Calculated properties

r2SCAN meta-GGA predicts that Ba2Rh8SO15 (R3m, no. 160) has a lattice constant a of 6.156 Å and a lattice parameter c of 36.48 Å.
r2SCAN meta-GGA gives Nb2Co2In (P4/mbm) a lattice constant a of 7.029 Å, a lattice parameter c of 3.069 Å, a density ρ of 9.164 g/cm^3, a mean nearest-neighbour distance of 2.580 Å and a min. internuclear distance of 2.508 Å.
r2SCAN+rVV10 gives an In atom occupying a Pb lattice site (InPb) (site 3 of 3) in ordered PbS0.25Se0.75 (Pmm2, no. 25) (12.5% In-doped) a lattice constant a of 4.277 Å, a b of 8.573 Å, a lattice parameter c of 6.045 Å, an average distance from the dopant site to its 6 nearest neighbors of 2.955 Å and an atomic volume change ΔΩ/Ω0 of -2.142 %.
HSE06 hybrid DFT gives tetragonal Na3SbS4 (P-421c) a lattice constant a of 7.173 Å, a lattice parameter c of 7.357 Å, a density ρ of 2.798 g/cm^3, a mean nearest-neighbour distance of 2.562 Å and a min. internuclear distance of 2.334 Å. Experiment gives it a = 7.167, c = 7.299 Å (298 K, powder XRD).